Computed values

crystal & symmetry & system & method & remark & result & expt. \\
\hline
B₄AsP₃ & P4̄3m & - & GGA-PBEsol & - & computed bandgap 1.0 eV & - \\
Cs₃TeO₄F & P4̄3m & +3% isotropic strain within the (111) plane & rMS-RPBEl & - & computed minimum direct energy gap 3.560 eV & - \\
VWCN & P3m1 & - & vdW-DF-cx & - & ΔEf -0.7 eV/atom & - \\
V₂S₃Se & Pm & - & HSE06+D3(BJ) & - & V/N 17 A^3/atom & - \\
Ti₄Fe & I4/m & at a pressure of 3 GPa & PET-OMat-S (machine-learned potential) & without LO-TO splitting & highest-frequency Γ mode without LO–TO splitting 285 1/cm & - \\
SrCu₂ & Fd3̄m & - & revTPSS & - & V/N 19 A^3/atom & - \\
CN & Pnnm & -4.5% biaxial strain in the (010) plane & HSE06+BSE & - & BSE refractive index at 589 nm 2.292 & CN (Pbca): refractive index 1.462 (film, at 670 nm, 100 K, two-laser interferometry) \\
Mg3Te2Cl2 & I213 & - & PBEsol+D3 & - & computed minimum direct energy gap 2.765 eV & - \\